Simulation summary

crystal  symmetry  system  experiment  theory  remark  result
γ-CoV₂O₆(120) surface  P1̄  -  -  r2SCAN  perhaps lowered by a distortion  γ_surf 0.73 J/m2
tantalum vanadium carbide (Ta₂V₃C₄)  C2/m  (101) surface plane  -  r2SCAN  -  γ_surf 2.09 J/m2
CaCu5-type ThCo₅  -  -  saturation moment per atom = 0.783 μB (0 K)  r2SCAN  -  saturation magnetisation μ_0M_s 0.96 T; absolute DOS spin polarization at EF 72 %
MnGaAl₃ intermetallic  R3̄m  -  -  r2SCAN  -  maximum on-site magnetic moment 1.86 μB; saturation magnetisation μ_0M_s 0.00 T; absolute DOS spin polarization at EF 0.00 %; energy of the lowest non-ferromagnetic order relative to the ferromagnetic state -147 meV per magnetic atom
MnAu2  I4/mmm  -  saturation moment per atom = 1.16 μB (in a saturating field, field-induced ferromagnetic state, above 20 kOe)  r2SCAN  the magnetic order is undecided  net magnetic moment μ 1.40 Bohr magnetons per atom
PbMnO(BO₃)  Pnma  -  volume = 12.30 Å³/atom (299 K, diffraction)  r2SCAN+U  -  mean atomic volume 12.5 Å³/atom
copper indium oxide (Cu₆InO₈)  Fm3̄m  -  -  r2SCAN  -  density ρ 5.42 g/cm^3; energy relative to competing phases 15 meV/atom; crystal binding energy relative to isolated atoms 4.15 eV/atom; D(EF) 0.15 per eV per atom
Mg₂SeS  R3m  -  -  r2SCAN  -  calculated energy gap 3.41 eV
Ag₂Ga₂TeS₃  C2  -  -  r2SCAN+rVV10  -  bulk modulus K 60 GPa
magnesium cadmium zinc telluride (Mg₂CdZn₂Te₅)  I4̄m2  -  -  r2SCAN+rVV10  -  density ρ 4.91 g/cm^3; energy relative to competing phases 15 meV/atom; crystal binding energy relative to isolated atoms 2.80 eV/atom
Ta₂Mn₃Ru intermetallic  P6₃/mmc  transition: Néel  -  r2SCAN  -  energy cost of spin disorder 113 meV per spin; ratio of spin-disordered to spin-ordered local moment magnitude 100 %; pressure change on spin disordering 0.7 GPa
tungsten silicide (WSi)  P2₁3  (312) surface plane  -  r2SCAN  -  γ_surf 2.60 J/m2
strontium cobalt boride (SrCo₄B₄)  P4₂/n  (110) surface plane  -  r2SCAN  -  γ_surf 1.74 J/m2
Li₂(BF₄)F  I4₁/amd  -  -  r2SCAN+rVV10  -  net magnetic moment μ 0.00 Bohr magnetons per atom
magnesium zirconium oxide (MgZr₆O₁₂)  R3̄  -  -  r2SCAN  -  formation energy per atom -3.51 eV/atom
Ba₃P₆O₆N₈  P3̄  -  -  diffusion Monte Carlo on cohesion (with LDA's fixed nodes, against r2SCAN)  -  cohesive energy correction ΔE_coh from diffusion quantum Monte Carlo -0.03 eV/atom